Simulation summary

Ca2Rh2In (space group C2/c, no. 15) was studied in DFT-r2SCAN, where its atomic volume equals 22.2 Å³/atom.

Within DFT-r2SCAN, BaWO4 (space group Cmcm, no. 63) is found to have an atomic volume of 19.3 Å³/atom.

Within r²SCAN+rVV10, RbNi6O11 (space group P31m, no. 157) is found to have an atomic volume of 12.2 Å³/atom.

RbZr2S4 (space group P21/m) (no spin) was studied in r²SCAN+rVV10, where its atomic volume equals 26.6 Å³/atom.

Within DFT-PBE, ZrTaSi (space group Pnma, no. 62) is found to have an atomic volume of 18.1 Å³/atom.

Cs3Ag3C16Cl6 (space group Pc) (no spin) was studied in r²SCAN+rVV10, where its atomic volume equals 18.0 Å³/atom.

pyrophyllite dehydroxylate (Al2Si4O11) (space group P-1) was studied in DFT-PBE, where its atomic volume equals 14.4 Å³/atom. In experiments on it, the volume is 13.02 Å³/atom (diffraction).

Within DFT-r2SCAN, CeY2O5 (space group Cm, no. 8) is found to have an atomic volume of 14.6 Å³/atom.